{"compound": "Hg3Tl4O2", "space_group": "C2/m", "method": "HSE06", "computed band gap [eV]": 0.0}
{"compound": "In₃Ni₂Ti₃", "space_group": "P6̄2m", "method": "r2SCAN", "L*": 78, "redness (a*)": -1, "CIE b*": 5, "C* (CIELAB color)": 5}
{"compound": "UPbTlBr₆", "space_group": "P3̄1c", "method": "r²SCAN+U", "atomic volume [Å^3/atom]": 40}
{"compound": "Ti₂MgO₅", "space_group": "P2₁", "method": "r2SCAN", "atomic volume [Å^3/atom]": 11, "measured": "Ti2MgO5 (Cmcm): volume = 11.37 Å³/atom (diffraction)"}